Calculations on ReTcCl8 [P2] with r2SCAN+rVV10 yield a V/N of 23.9 Å^3/atom.
With r2SCAN+D4, we obtain for Nb2I7Br [Cm] a V/N of 36.5 Å^3/atom.
Calculations on BaAuAs [P6_3/mmc] with HSE06 hybrid DFT yield a V/N of 27.5 Å^3/atom.
With r2SCAN meta-GGA, we obtain for Eu2Ir5P2 [R-3m] a V/N of 17.0 Å^3/atom.
With r2SCAN meta-GGA, we obtain for Li5Rh6B4 [P4/mmm] a V/N of 11.4 Å^3/atom.
With r2SCAN meta-GGA, we obtain for Li7Pt2As3 [P3m1] a V/N of 13.8 Å^3/atom.
With r2SCAN meta-GGA, we obtain for KCuZnF6 [F-43m] a V/N of 13.2 Å^3/atom.
Calculations on GeCl4 [P2_1/c] with r2SCAN+D4 yield a V/N of 29.3 Å^3/atom. Measurements on it find a volume of 29.76 Å³/atom (193 K, diffraction).
Calculations on RbMn3CrO8 [R-3m] with r2SCAN+rVV10 yield a V/N of 14.7 Å^3/atom.
With r2SCAN meta-GGA, we obtain for CsRbSr2F6 [Fm-3m] a V/N of 21.4 Å^3/atom.
Calculations on NaLuF4 [P1] with r2SCAN meta-GGA yield a V/N of 11.6 Å^3/atom.
Calculations on Tl5Zn2F13 [Cmmm] with r2SCAN meta-GGA yield a V/N of 14.7 Å^3/atom.
Calculations on Cs3TaSe4 [I-43m] with HSEsol yield a V/N of 39.8 Å^3/atom.
With r2SCAN meta-GGA, we obtain for Ni3Co3S8 [R-3m] a V/N of 15.2 Å^3/atom.
With r2SCAN+rVV10, we obtain for IrTe6I3 [R-3c] a V/N of 34.5 Å^3/atom.
Calculations on GdPaO4 [P4/mmm] with GGA-PBE yield a V/N of 13.3 Å^3/atom.